Calculated properties

TaNbTiN3 (Amm2) by PET-OMAD-S (machine-learned potential) → volume per atom 10 Å3/atom
Cr6S (P-31m) by PET-MAD-S 1.6 (machine-learned potential) (remark: without LO-TO splitting) → highest Γ-point phonon frequency 548 cm-1
AgSn2 (Fm-3m), (111) biaxial strain, ε = +1.6% by HSEsol → density of states N(E) averaged over approximately EF ± 0.2 eV 0.445 states/eV per atom, Fermi velocity averaged over the Fermi surface 11.19 10⁵ m/s, mean in-plane stress σ∥ (positive = tensile) -0.030 GPa
zinc cyanamide (R-3m) by OFR2 → calculated electronic band gap 2.0 eV [measured: ZnCN2 (I-42d): band gap 4.32 eV (indirect gap)]
LaFBrI (R3m) by r2SCAN+D3(BJ) (remark: without LO-TO splitting) → highest Γ-point phonon frequency 287 cm-1
MgHg2O3 (P-3m1), at the lattice parameters of MgCd2O3 by WC → density of states N(E) averaged over approximately EF ± 0.2 eV 0.202 states/eV per atom
ordered Ba0.5Ca0.5ZnGe (P-3m1) by HSE06 → volume per atom 25 Å3/atom
MgAgScTe3 (Cm) by PBEsol (remark: doubtful) → hole effective mass (harmonic mean over directions) 0.928 m₀
FeSi-type PtAl, +2.4% strain applied along the [111] axis by MACE-MPA-0 (machine-learned potential) → volume per atom 15 Å3/atom
Ca6ZrSe8 (Fm-3m) by vdW-DF3-opt1 → volume per atom 26 Å3/atom
HfTeH2 (R3m) by PET-OMAD-S (machine-learned potential) (remark: without LO-TO splitting) → highest Γ-point phonon frequency 1334 cm-1
HfTaGa (Fmmm) by PBEsol → lowest ω_opt(Γ) (< 0 if imaginary) 84.02 cm-1, electron-phonon coupling constant λ 0.241, electronic mean free path ℓ at 300 K 8.980 nm
MoZn2Al (P4/mmm), under +3% shear between [100] and [001] by PBEsol → density of states N(E) averaged over approximately EF ± 0.2 eV 0.652 states/eV per atom, Fermi velocity averaged over the Fermi surface 3.346 10⁵ m/s, E(ε) − E(0) 4.225 meV atom⁻¹, shear stress 3.176 GPa
Ti3Co2Cu (P4/mmm), (001) biaxial strain, ε = +1.5% by PET-OMat-S (machine-learned potential) → volume per atom 14 Å3/atom
RbAlTe2 (C2/c), at the lattice parameters of CsAlTe2 by PBEsol (remark: without LO-TO splitting) → highest Γ-point phonon frequency 350 cm-1
Ti4Mn (I4/m) by vdW-DF-C09 (remark: doubtful: it includes the strain energy of another functional's geometry) → formation energy from the elements -0.1 eV atom⁻¹